Sc2In3 in P4/m, (100) surface; r2SCAN; surface energy per unit area: 1.04 J m⁻²
Ru3Ir in P63/mmc, (0001) surface, sites: 1; RPA, on RPBE's structures; ΔE_ads of H2O at the RPA level: -0.50 eV; ΔE_ads of NH3 at the RPA level: -1.00 eV; E_ads(H2O) − E_ads(NH3) (RPA): 0.51 eV
SrNi2Ge in P63/mmc, #194; r²SCAN+rVV10; ρ: 6.14 g/cm³; energy relative to competing phases: 5 meV atom⁻¹; E_coh: 4.36 eV/atom; density of states at the Fermi level: 0.55 per eV per atom
BiInO2 in P63/mmc, #194, (21-30) surface; r²SCAN+rVV10; E_vac − E_F: 3.82 eV
Sc3RhO6 in R-3, #148; the study of doping limits (r²SCAN, against HSE06's band edges); n-type dopability limit below the conduction-band minimum (CBM): 1.317 eV; lowest Fermi level attainable by p-type doping, referenced to the VBM: -0.33 eV
MgZnTi2O6 in R3, #146, (10-17) surface; r2SCAN; surface energy per unit area: 1.06 J m⁻²
Cs8In2O7 in P21/c; r2SCAN; formation energy from the elements: -1.47 eV/atom
Dy5Ru2Te2 in Cmce, #64, (100) surface; r2SCAN; r2SCAN-calculated hydrogen adsorption energy ΔE_H: -0.734 eV; r²SCAN adsorption energy of CO: -1.69 eV; difference in adsorption energy (H minus CO) at the r2SCAN level: 0.96 eV
chalcopyrite ZnSiAs2; HSE06; theoretical smallest direct gap: 1.75 eV; theoretical E_gap with SO coupling: 1.68 eV [experimental value: smallest direct gap 2.12 eV (300 K, reflectance spectra), band gap 1.7 eV]
Ag3BiCl6 in R-3, #148; HSE06; theoretical band gap E_g: 3.48 eV
Mg2ZnTe3 in Cc, #9; r²SCAN+rVV10; ρ: 4.35 g/cm³; energy relative to competing phases: 14 meV atom⁻¹; E_coh: 2.97 eV/atom
rhombohedral BiAlO3 in R3c; r²SCAN+rVV10; ECS flatness: 1